Simulation summary

When Pb0.5Sr0.5TiO3 (alloy) is measured, the optical gap is 3.55 eV (film). When SrPbTi2O6 (P4/mmm) (+0.75% biaxial strain in the (001) plane) is calculated with r²SCAN, the calculated band gap Eg is 2.3 eV. We ran r²SCAN on Mg2NiCd2Zn (F222) (+2% uniaxial strain along [100]) and found that its atomic volume is 18 Å³ per atom. When Sc3Ta3Bi2 (Amm2) (at 2 GPa) is calculated with PET-OMAD-S (machine-learned potential), the atomic volume is 20 Å³ per atom. We ran WC on ZrGeSi2O8 (P2/m) (remark: doubtful: it includes the strain energy of another functional's geometry) and found that its ΔHf is -2.5 eV/atom. We ran GGA-PBE on ordered NaCl0.75Br0.25 (I4/mmm) (+1.5% biaxial strain in the (100) plane, other dimensions held) and found that its static dielectric constant κ is 8. We ran PET-OMAD-S (machine-learned potential) on BaTaTe3 (P63/mmc) and found that its compression modulus is 43 GPa. Experimentally, MnPSe3 (R-3) at ambient pressure has an optical gap of 2.27 eV (at an unstated temperature, by optical absorption). When MnPSe3 (R-3) (at 2 GPa) is calculated with rev-vdW-DF2, the calculated smallest direct gap is 0.787 eV. We ran GFN1-xTB (tight binding) on ordered Sn0.3Si0.7 (R3m) (+0.75% biaxial strain in the (0001) plane) and found that its energy difference ΔE with respect to the unstrained lattice is 0.884 meV per atom and its average in-plane normal stress (+ tensile, − compressive) is 0.846 GPa. When TiWO5 (Amm2) (+1.2% biaxial strain in the (010) plane) is calculated with GGA-PBE, the d_max from W to its first coordination shell is 2.044 Å and the strain perpendicular to the (010) plane is -0.621 %. We ran PBE+D3(BJ) on Sn4S3SeTe4 (P3m1) and found that its atomic volume is 27 Å³ per atom. We ran SCAN on Ga2AlP2As (P3m1) and found that its directionally averaged hole effective mass (harmonic mean) is 0.238 m₀. In experiments on CuGaO2 (R-3m), the volume is 11.32 Å³/atom (diffraction). We ran WC on 2H-CuGaO2 (P6_3/mmc) and found that its atomic volume is 11 Å³ per atom. When In3GaTeSe3 (P3m1) (+2% uniaxial strain along [11-20]) is calculated with GW (G₀W₀@PBE), the calculated smallest direct gap is 0.634 eV. When Ir2TlGe2 (P-3m1) (on the lattice of Ir2TlSi2) is calculated with GGA-PBEsol, the average nearest-neighbour interatomic distance is 2.435 Å and the average nearest-neighbor distance at the 5-coordinate Ge site is 2.607 Å. When Ga2AlAs3 (I-4m2) is calculated with PET-MAD-S 1.6+D3(BJ) (machine-learned potential), the Voigt–Reuss–Hill shear modulus is 40.59 GPa, the E_Hill is 101.4 GPa, the C11 is 129.5 GPa, the C12 is 23.21 GPa, the C13 is 49.25 GPa and the C33 is 103.8 GPa. When ordered Si0.5Ge0.25Sn0.25 (P3m1) (at 1 GPa) is calculated with GGA-PBE, the calculated band gap Eg is 0.0 eV. We ran PET-MAD-S 1.6 (machine-learned potential) on Th3Al2 (P4/mbm) (+1.5% biaxial strain in the (001) plane) (remark: without LO-TO splitting) and found that its ω_max(Γ) is 303 cm⁻¹. When Er2CrZn8 (P4/mmm) is calculated with GGA-PBE, the unit cell dimension a is 4.332 Å and the c-axis length is 11.01 Å. We ran GGA-PBEsol on Mg4CdO5 (I4/mmm) and found that its ΔHf is -2.4 eV/atom. When Li2NiAlO4 (C2/m) (+3% biaxial strain in the (001) plane) is calculated with GGA-PBEsol, the unit cell dimension a is 9.904 Å, the length of lattice vector b is 2.925 Å, the c-axis length is 4.795 Å, the ρ is 3.994 g/cm^3, the average nearest-neighbour interatomic distance is 1.914 Å and the minimum distance from Al to its nearest neighbors is 1.869 Å. When Sc2Ta2GaAs (F222) (+0.8% biaxial strain in the (010) plane) is calculated with GGA-PBE, the unit cell dimension a is 5.324 Å, the length of lattice vector b is 8.864 Å, the c-axis length is 9.388 Å, the ρ is 8.943 g/cm^3, the average nearest-neighbour interatomic distance is 2.743 Å and the minimum distance from As to its nearest neighbors is 2.662 Å. Experimentally, unstrained MnCr2O4 (spinel, Fd-3m) has a saturation moment per atom of 0.171 μB (4 K). When manganochromite (MnCr2O4) (on the lattice of CuCr2O4) is calculated with revTPSS, the net magnetic moment μ is 0.1 μB per atom. We ran GGA-PBEsol on Y3Sc2InN6 (Cm) (-2% biaxial strain in the (001) plane) and found that its atomic volume is 13 Å³ per atom. When cubic PbTiO3 is calculated with optB88-vdW, the directionally averaged hole effective mass (harmonic mean) is 0.454 m₀. When Na4Cr3CoO8 (P2/m) is calculated with r²SCAN, the highest spin moment of any atom is 2.870 μ_B. When InSe (R3m) (+1.5% biaxial strain in the (0001) plane, other dimensions held) is calculated with PBE+D3(BJ), the average nearest-neighbour interatomic distance is 2.672 Å, the minimum distance from Se to its nearest neighbors is 2.672 Å and the d_max from Se to its first coordination shell is 2.672 Å. When a sheet of NbWTe4 (+1% biaxial strain in its plane) is calculated with PET-OMat-S (machine-learned potential), the energy difference ΔE with respect to the unstrained lattice is 1.687 meV per atom and the average in-plane stress σ2D (+ tensile, − compressive) is 0.707 N/m. We ran GGA-PBE on Nb2VPd7Ni2 (Pmmn) and found that its ΔHf is -0.3 eV/atom. As measured, unstrained AgInO2 (R-3m) has a volume of 14.63 Å³/atom (diffraction). When 2H-AgInO2 (P6_3/mmc) (-2% biaxial strain in the (0001) plane) is calculated with PET-OMAD-S+D3(BJ) (machine-learned potential), the atomic volume is 14 Å³ per atom. We ran rigid-ion Morse (force field) on MgZnGe2O6 (R3) (-2.4% uniaxial strain along [11-20]) and found that its energy difference ΔE with respect to the unstrained lattice is 5.429 meV per atom and its uniaxial stress (tension positive) is -7.359 GPa. We ran DFT-LDA on MoTaS4 (P-6m2) (on the lattice of MoReS4) and found that its near-Fermi-level density of states (DOS, window half-width ≈ 0.2 eV) is 0.395 states/eV per atom. We ran PBE+U on SrLuNi2O5 (Pmma) and found that its unit cell dimension a is 7.605 Å, its length of lattice vector b is 3.807 Å and its c-axis length is 7.550 Å.